DFT results

Sr₂NiWO₆ [C2/m] by hybrid DFT (HSE06) -> calculated Eg (direct) 4.44 eV, calculated SOC-corrected band gap 4.38 eV; vs experiment: Sr2NiWO6 (I4/m): band gap = 3.17 eV (powder, diffuse reflectance), optical gap = 3.17 eV (from a Tauc plot for direct transitions, at room temperature, by diffuse reflectance, on a powder)
GaHfF₅ [C2/c] by DFT (r2SCAN) -> volume 17 Å3/atom